Zr2GeSeS4 (space group P3m1) was studied in hybrid DFT (HSE06), where its mean atomic volume equals 26.7 Å³/atom. Within hybrid DFT (HSE06), Mo3Hg2I8 (space group P-1) is found to have a calculated minimum direct band gap of 2.32 eV. Within DFT (r2SCAN), Ca2Sn3GeP4 (space group R-3m) is found to have a shear elastic modulus of 28 GPa and an E of 69 GPa. ZnBe4S5 (space group Cmc21) was studied in DFT (r2SCAN), where its mean atomic volume equals 15.4 Å³/atom. AuLu3O6 (space group P-1) was studied in DFT (r2SCAN), where its density ρ equals 10.47 g/cc, its E_hull (compound itself excluded from the hull) equals -31 meV atom⁻¹ and its atomisation energy per atom equals 6.27 eV/atom. Within DFT (r2SCAN), Li2MnN (space group P6/mmm) is found to have a density ρ of 3.06 g/cc, an E_hull (compound itself excluded from the hull) of 0 meV atom⁻¹, an atomisation energy per atom of 3.30 eV/atom and a total density of states (TDOS) at EF of 0.14 per eV per atom. Within r²SCAN+rVV10, Ga2Ba3C12 (space group P-6m2) is found to have a formation energy per atom of -0.25 eV/atom. CaSiN2 (space group P212121) was studied in PBEsol ΔSCF, scaled to measurement, where its est. first 4f-to-5d transition energy of Ce(III) in absorption equals 2.75 eV. Within DFT (r2SCAN), ScHoB4(11-23) surface (space group P6/mmm) is found to have an electron work function of 3.28 eV. MoMnTeO6 (space group P21212) was studied in r²SCAN+U+rVV10, where its net magnetization equals 0.00 Bohr magnetons per atom. Hf5Ca3C5O3 (space group P4/mmm) was studied in DFT (r2SCAN), where its shear elastic modulus equals 140 GPa and its E equals 333 GPa. FeGe16Si6O48P (space group C2) was studied in DFT (r2SCAN), where its shear elastic modulus equals 30 GPa and its E equals 72 GPa.